First-principles data

According to GFN1-xTB (tight binding), tetragonal AsB2N in P-4m2 has a V/N of 9.6 Å³ per atom.
At the PET-OMAD-S (machine-learned potential) level, hexagonal Ga2Y in P6/mmm (biaxially strained by +1.2% in the (0001) plane) shows a V/N of 20.4 Å³ per atom. In experiments on unstrained Ga2Y (P6/mmm), the volume is 21.10 Å³/atom (diffraction).
At the PBE level, cubic SeZn (biaxially strained by +2.4% in the (001) plane) shows a V/N of 23.9 Å³ per atom. In experiments on unstrained SeZn (F-43m), the volume is 22.76 Å³/atom (diffraction).
At the PBE level, cubic CdS in F-43m shows a V/N of 26.1 Å³ per atom. In the lab, it shows a volume of 24.81 Å³/atom (diffraction).
According to LDA, trigonal BaCa2Sb2 in P-3m1 has a V/N of 36.3 Å³ per atom.
At the PET-OMat-S (machine-learned potential) level, TiAgPt2 in P-6m2 shows a V/N of 16.2 Å³ per atom.
At the rev-vdW-DF2 level, rhombohedral ordered Ga0.5Al0.5N in R3m (biaxially strained by +1.6% in the (0001) plane) shows a V/N of 11.4 Å³ per atom.
According to PBEsol, AlB2-type B2Nb in P6/mmm (at a pressure of 4 GPa) has a V/N of 9.0 Å³ per atom.
At the PET-OMAD-S (machine-learned potential) level, zinc-blende InSb in F-43m shows a V/N of 34.6 Å³ per atom. Measurements on InSb (F-43m) find a volume of 34.12 Å³/atom (diffraction).
At the PBE level, merenskyite (PdTe2) (biaxially strained by -1.2% in the (0001) plane) shows a V/N of 25.7 Å³ per atom. As measured, unstrained PdTe2 (P-3m1) has a volume of 23.90 Å³/atom (113 K, diffraction).
According to LDA, β-Sn in I41/amd (at a pressure of 2 GPa) has a V/N of 25.8 Å³ per atom. Experimentally, Sn (I41/amd) at ambient pressure has a volume of 27.06 Å³/atom (298 K, diffraction).
According to PET-OMat-S (machine-learned potential), tetragonal Cd3Hf in I4/mmm has a V/N of 21.4 Å³ per atom.